{"compound": "Ti3Pd7 intermetallic", "space_group": "#12", "system": "(1 0 -1) surface plane", "method": "DFT-r2SCAN", "surface energy per unit area [J/m2]": 2.04}
{"compound": "Ti4NbIn3 intermetallic", "space_group": "#123", "system": "(1 1 0) surface plane", "method": "DFT-r2SCAN", "surface energy per unit area [J/m2]": 1.78}
{"compound": "cubic trihafnium tetranitride", "space_group": "#220", "method": "DFT-r2SCAN", "atomic volume [Å3/atom]": 10.8, "experimental value": "volume 10.75 Å³/atom (diffraction)"}
{"compound": "beta-Y5Mg24", "system": "(4 1 1) surface plane", "method": "DFT-r2SCAN", "surface energy per unit area [J/m2]": 0.89}
{"compound": "Cu2MgGeSe4", "space_group": "I-42m", "method": "DFT-r2SCAN", "formation energy per atom [eV per atom]": -0.58}
{"compound": "MgGeTeO6", "space_group": "#163", "method": "r2SCAN+rVV10", "shear modulus [GPa]": 82, "Young's modulus E [GPa]": 208}
{"compound": "zirconium tin oxide ZrSnO3", "space_group": "#87", "method": "DFT-r2SCAN", "formation energy per atom [eV per atom]": -2.61}
{"compound": "calcium cadmium oxide CaCdO2", "space_group": "#123", "system": "(1 1 0) surface plane", "method": "r2SCAN+rVV10", "electron affinity (semilocal DFT) [eV]": 3.31, "IE (semilocal DFT) [eV]": 4.31}
{"compound": "BaSnF4", "space_group": "P4/nmm", "method": "r2SCAN+rVV10", "calculated E_g [eV]": 3.79}
{"compound": "Mg4ScAl3Cr4S16", "space_group": "P2/m", "system": "(110) surface", "method": "DFT-r2SCAN", "surface energy per unit area [J/m2]": 0.70}
{"compound": "zirconium vanadium germanide ZrVGe", "space_group": "#139", "method": "r2SCAN+rVV10", "formation energy per atom [eV per atom]": -0.77}
{"compound": "RhAsSe", "space_group": "#198", "method": "DFT-r2SCAN", "ion-clamped dielectric constant (r²SCAN)": 18.76}
{"compound": "Y5Hg3 intermetallic", "space_group": "#193", "method": "r2SCAN+rVV10", "mass per unit volume [g/cm^3]": 7.97, "energy relative to competing phases [meV per atom]": 69, "cohesive energy [eV per atom]": 3.44, "electronic density of states at the Fermi level N(E_F) [per eV per atom]": 1.08}
{"compound": "calcium yttrium nickel germanide CaYNi2Ge2", "space_group": "#164", "system": "(0001) surface plane", "method": "PET-MAD", "adsorption energy of intact NH3 from a machine-learned potential, with geometries optimized by the same potential [eV]": -0.64}
{"compound": "La2B4O9", "space_group": "#2", "method": "DFT-HSE06", "calculated minimum direct band gap [eV]": 6.92, "calculated E_g^SOC [eV]": 6.91, "mass per unit volume [g/cm^3]": 5.00, "energy relative to competing phases [meV per atom]": 5}
{"compound": "Pb2TeO5", "space_group": "#15", "system": "(1 0 0) surface plane", "method": "r2SCAN+rVV10", "surface energy per unit area [J/m2]": 0.51}
{"compound": "Ti16C5N3", "space_group": "#166", "method": "DFT-r2SCAN", "remark": "the magnetic order is undecided", "maximum on-site magnetic moment [μ_B]": 0.06, "net magnetization [T]": 0.04, "absolute spin polarisation at the Fermi level [%]": 37, "magnetic energy difference ΔE = E_other − E_FM (lowest-energy other order) [meV per magnetic atom]": 2}
{"compound": "K3BN2", "space_group": "#14", "method": "DFT-r2SCAN", "shear modulus [GPa]": 12, "Young's modulus E [GPa]": 32}
{"compound": "GeTe7S8O32", "space_group": "#1", "method": "DFT-HSE06", "formation energy per atom [eV per atom]": -1.00}
{"compound": "hafnium chromium silicide HfCrSi", "space_group": "#62", "method": "DFT-r2SCAN", "average vacancy-set energy [eV]": 2.78}
{"compound": "magnesium hafnium nitride MgHfN2", "space_group": "#141", "method": "DFT-r2SCAN", "shear modulus [GPa]": 158, "Young's modulus E [GPa]": 377}
{"compound": "BiPdS", "space_group": "P213", "system": "(210) surface", "method": "DFT-r2SCAN", "workfunction [eV]": 4.72}
{"compound": "Sc2MgO", "space_group": "R-3m", "system": "(10-14) surface", "method": "r2SCAN+rVV10", "workfunction [eV]": 3.40}
{"compound": "platinum bismuth antimonide Pt2BiSb", "space_group": "#187", "system": "(11-20) surface plane", "method": "r2SCAN+rVV10", "workfunction [eV]": 4.56}